Calculated properties

formula  space group  case  functional  remark  result  experiment
BeY2As2Te  P-6m2  -  DFT (r2SCAN)  -  average electron effective mass 0.57 m₀  -
RbSr2AsI2  P-6m2  -  DFT (PBEsol)  -  θD^el 172.3 K  -
Mg3Zn3S5Se  P3m1  -  DFT (PBEsol)  -  average electron effective mass 0.18 m₀  -
HfZrPdPtSi2  Pmc21  +1.6% biaxial strain in the (010) plane, other dimensions held  DFT (PBEsol)  -  mean nearest-neighbour distance 2.578 Å; shortest Pd–neighbor distance in the first coordination shell 2.476 Å; longest Pd bond length in the first coordination shell 3.112 Å  -
Sc5InAlN7  Cm  -2.4% biaxial strain in the (001) plane, other dimensions held  PET-OMat-S (machine-learned potential)  -  strain energy 20.93 meV/atom; average in-plane normal stress (+ tensile, − compressive) -12.99 GPa  -
AgSn  Pm-3m  -  DFT (r2SCAN)  without LO-TO splitting  ω_max(Γ) 74 cm^-1  -
Co2ZrSi2  I4/mmm  -  DFT (r2SCAN)  doubtful: it includes the strain energy of another functional's geometry  E_form -0.76 eV/atom  -
TiO2-II  Pbcn  -  Buckingham (force field)  without LO-TO splitting  ω_max(Γ) 844 cm^-1  TiO2 (rutile, P42/mnm): highest zone-centre phonon 826 cm⁻¹ (Raman)
Al2PSb  P-4m2  ordering with Pm symmetry, 67% of pairs unlike  SevenNet-0+D3(BJ) (machine-learned potential)  -  volume per atom 24.0 Å³/atom  -
Ge3N4  I-43d  -  DFT (PBE)  -  volume per atom 11.8 Å³/atom  -
ZrSSe  -  sheet  DFT (PBEsol)  -  theoretical bandgap 0.57 eV  -
RuFe  Pm-3m  -  LAK  doubtful: it includes the strain energy of another functional's geometry  E_form 0.01 eV/atom  -
As  -  2D slab  rev-vdW-DF2  -  conduction band minimum below the vacuum level 3.97 eV  -
SnS2  -  2D slab  DFT (r2SCAN)  -  conduction band minimum below the vacuum level 5.15 eV  -
FePtPd6  Cmcm  -  PET-OMat-S (machine-learned potential)  -  polycrystalline shear modulus in the Voigt-Reuss-Hill approximation 54.59 GPa; modulus of elasticity (Hill average) 143.8 GPa; Poisson's ratio (Voigt–Reuss–Hill average) 0.317; speed of sound (longitudinal, polycrystalline) 4.070 km s⁻¹; shear sound speed (polycrystalline) 2.105 km s⁻¹; θD^el 284.6 K  -
PbBi2ZrO6  R32  -  MACE-MPA-0 (machine-learned potential)  -  E_form -1.70 eV/atom  -
CoNi3AgCd3  P4mm  -  PET-OMat-S (machine-learned potential)  -  c44 44.94 GPa  -
Ge2Si3  C2/m  +1% biaxial strain in the (001) plane  GFN1-xTB (tight binding)  -  volume per atom 23.1 Å³/atom  -
SnZnS2  Pm  -4.5% biaxial strain parallel to (010)  rev-vdW-DF2  -  strain perpendicular to the (010) plane 2.263 %  -
Nb2Se2STe  -  2D slab, ΔL/L0 = +2% along the in-plane direction orthogonal to a shortest lattice vector, other dimensions clamped  DFT (PBEsol)  -  DOS near EF (about ±0.2 eV) 0.844 states/eV per atom; strain energy 3.442 meV/atom; σ2D (uniaxial, tensile positive) 1.833 N/m  -
Mg6CdS7  R-3m  -  MACE-MPA-0 (machine-learned potential)  -  lowest optical phonon frequency at Γ (imaginary shown as negative) 50.58 cm^-1  -
wurtzite CdS  P63mc  -2.4% biaxial strain in the (0001) plane, other dimensions held  PET-MAD-S 1.6+D3(BJ) (machine-learned potential)  -  strain energy 13.12 meV/atom; average in-plane normal stress (+ tensile, − compressive) -3.659 GPa  -
LiFeGe2O6  C2/c  -  PBE+U  -  unit-cell parameter a 9.823 Å; lattice parameter b 8.965 Å; cell length c 5.302 Å; conventional unit cell angle β 103.7 °  -
SnTi2O6  C2  +1.5% biaxial strain parallel to (001)  DFT (PBE)  -  theoretical direct gap Eg,dir 3.456 eV  -
Mn3GaN  P4/mmm  -  AM05  not the ground state  theoretical bandgap 0.00 eV  -
Ga2PAs  Cm  +3% biaxial strain parallel to (001)  DFT (PBE)  -  unit-cell parameter a 13.58 Å; lattice parameter b 4.096 Å; cell length c 6.787 Å; theoretical density 4.404 g/cm3; mean nearest-neighbour distance 2.436 Å; shortest As–neighbor distance in the first coordination shell 2.492 Å  -
Ca2BiNbO6  Amm2  on the lattice of Sr2BiNbO6  AM05  doubtful  harmonic mean of the directional hole effective masses 2.641 m₀  -
Ti2AlGaO6  R3  (0001) biaxial strain, ε∥ = +3%, ε⊥ = 0  DFT (PBEsol)  -  mean nearest-neighbour distance 1.942 Å; shortest O–neighbor distance in the first coordination shell 1.906 Å; longest O bond length in the first coordination shell 2.329 Å  -
GaAlO3  Cm  -  DFT (PBE)  doubtful: it includes the strain energy of another functional's geometry  E_form -2.33 eV/atom  -
AuAlS2  P-3m1  -  DFT (PBEsol)  doubtful: the gap is so narrow that the bands may be inverted  harmonic mean of the directional hole effective masses 0.585 m₀  -
bcc Fe  Im-3m  -  optB86b-vdW  -  DOS near EF (about ±0.2 eV) 0.976 states/eV per atom; mean magnitude of the group velocity on the Fermi surface 4.052 10⁵ m/s; spin polarization ratio near the Fermi energy 44.90 %; polycrystalline shear modulus in the Voigt-Reuss-Hill approximation 96.19 GPa; modulus of elasticity (Hill average) 250.8 GPa; c11 309.5 GPa  shear modulus 81.4 GPa (α), Young's modulus 207 GPa (α, bcc, 298 K), C11 237 GPa (bcc, 250 K)
Cs2Sn2Cl3Br3  P-4m2  +2.4% uniaxial strain along [100]  DFT-LDA  -  theoretical direct gap Eg,dir 0.439 eV  unstrained CsSnCl1.5Br1.5 (alloy, Pm-3m): band gap 2.26 eV (diffuse reflectance)